chalcopyrite CdGeAs2 in I-42d by RPBE => C33 65.2 GPa, C44 34.8 GPa, C66 32.5 GPa [lab value: C33 86.6 GPa (single crystal), C44 42.1 GPa (chalcopyrite, single crystal, 290 K, ultrasonic wave velocity), C66 42.3 GPa (single crystal)]
rock-salt EuTe by LDA => frequency of the q = 0 transverse optical mode 131 1/cm [lab value: zone-centre TO phonon 111.7 cm⁻¹ (2 K, IR measurements)]
WCl4 in C2/m, No. 12 by r²SCAN+D3 => lattice parameter a 11.818 Å, cell length b 6.441 Å, c 8.123 Å, angle between the a and c axes 131.17 deg [lab value: a = 11.782, b = 6.475, c = 8.062 Å (single crystal, single-crystal X-ray diffraction, on the paper's own axes)]
NaFeO2 in Pna21, No. 33 by r²SCAN+D4 => theoretical VBM–CBM gap 2.68 eV